Computed values

| Compound | Space group | System | Theory | Remark | Result | measured |
|---|---|---|---|---|---|---|
| NiAs-type chromium(II) telluride | - | +3.6% shear strain between [1-100] and [0001] | PBE | - | average DOS within approximately ±0.2 eV of the Fermi level 0.561 states/eV per atom; spin polarisation in the vicinity of the Fermi level 42.41 %; maximum site-projected spin moment 3.363 μ_B; E(ε) − E(0) 2.703 meV per atom; shear stress component 1.020 GPa | unstrained CrTe (NiAs type, P63/mmc): ordered moment 2.45 μB (for Cr) |
| delafossite copper indium oxide | - | - | PBE+D3(BJ) | - | G_Hill 30.23 GPa; Young's modulus (Voigt–Reuss–Hill average) 83.72 GPa; C11 161.7 GPa; C12 70.14 GPa; C13 95.01 GPa | - |
| B1 indium mononitride | - | -0.75% biaxial strain in the (001) plane | LDA | - | E(ε) − E(0) 1.541 meV per atom; mean in-plane stress (negative in compression) -2.506 GPa | - |
| rubidium scandium tantalum oxide RbScTa2O6 | I-42m, tetragonal | - | r2SCAN | - | volume 12 Å³/atom | - |
| SrSn2 intermetallic | P6/mmm, hexagonal | on the lattice of SrGa2 | PBEsol | - | average DOS within approximately ±0.2 eV of the Fermi level 0.481 states/eV per atom; C11 155.0 GPa; C12 227.1 GPa; C13 53.65 GPa; C33 74.82 GPa; C44 33.47 GPa | - |
| cobalt nickel oxide CoNi3O4 | Cmmm, orthorhombic | +3% uniaxial strain along [001] | PBE | - | average DOS within approximately ±0.2 eV of the Fermi level 0.643 states/eV per atom; spin polarisation in the vicinity of the Fermi level -33.92 %; maximum site-projected spin moment 2.441 μ_B; E(ε) − E(0) 2.741 meV per atom; stress along the uniaxial loading direction (positive for tension) 3.554 GPa | - |
| ZrPtSb2Cl2 | P2/m, monoclinic | - | optB88-vdW | doubtful | average DOS within approximately ±0.2 eV of the Fermi level 0.339 states/eV per atom | - |
| zirconium platinum sulfide ZrPtS4 | - | atomically thin sheet | PBE | - | IP 6.1 eV | - |
| cadmium selenite (CdSeO3) | Pnma, orthorhombic | +1.6% biaxial strain in the (010) plane | PBEsol | - | lattice parameter a 6.369 Å; lattice parameter b 7.905 Å; c 5.398 Å; mass density 5.850 g/cm³; average nearest-neighbor distance ⟨d_NN⟩ 1.845 Å; min. Se–1NN distance 1.731 Å | CdSeO3 (Pnma): a = 6.277, b = 8.085, c = 5.294 Å (298 K, diffraction, on the paper's own axes) |
| MoPI | P-6m2 | at 1 GPa | rev-vdW-DF2 | - | average DOS within approximately ±0.2 eV of the Fermi level 0.787 states/eV per atom | - |
| tungsten molybdenum telluride WMoTe4 | P-6m2, hexagonal | - | rev-vdW-DF2 | doubtful | hole effective mass (harmonic mean over directions) 1.429 m_0 | - |
| GeSi7 | Pmm2 | +4.5% shear strain between [100] and [010] | GFN1-xTB (tight binding) | - | computed minimum direct band gap 0.419 eV | - |